DFT results

According to DFT-PBEsol, Cu2ScGaSe4 (I-42m) has a volume of 22 Å³/atom.

According to DFT-r2SCAN, Rh4Bi4Se3S (R3) has a volume of 21 Å³/atom.

At the optB88-vdW level, rutile SnO2 (P42/mnm) (-1% biaxial strain in the (100) plane) shows a volume of 12 Å³/atom. Measurements on unstrained SnO2 (P42/mnm) find a volume of 11.92 Å³/atom (diffraction).

At the DFT-PBEsol level, SrTe (P6_3/mmc) (at a pressure of 6 GPa) shows a volume of 32 Å³/atom.

According to r²SCAN+rVV10, V2Co3Ni (Cmmm) (at a pressure of 2.5 GPa) has a volume of 11 Å³/atom.

According to DFT (LDA), In2Al5P4As3 (R3m) has a volume of 22 Å³/atom.

At the DFT-PBEsol level, WIr (Cmmm) shows a volume of 15 Å³/atom. Experiment gives WIr (Pmma) a volume of 14.78 Å³/atom (diffraction).

According to CHGNet 0.3.0 (machine-learned potential), ordered Sn0.125Si0.375Ge0.5 (P3m1) has a volume of 24 Å³/atom.

According to spline MEAM (force field), W (Im-3m) (uniaxially strained by +1.5% along [110]) has a volume of 16 Å³/atom. Experiment gives unstrained W (Im-3m) a volume of 15.85 Å³/atom (298 K, diffraction).

According to DFT (LDA), In2Al2SbAs3 (P-4m2) has a volume of 26 Å³/atom.

According to GAM, tetragonal AgInS2 has a volume of 26 Å³/atom. Experimentally, it has a volume of 24.16 Å³/atom (diffraction).

At the SCAN level, GaSc3N4 (R-3m) shows a volume of 11 Å³/atom.

According to r²SCAN+SOC, IrIn6 (P4/mmm) has a volume of 24 Å³/atom.

At the DFT-PBEsol level, FeRh2In (P4/mmm) (uniaxially strained by -4.5% along [100]) shows a volume of 15 Å³/atom.

According to MACE-MPA-0 (machine-learned potential), K3P (P6_3/mmc) has a volume of 35 Å³/atom.

According to MACE-MPA-0 (machine-learned potential), TiVN (P3m1) has a volume of 11 Å³/atom.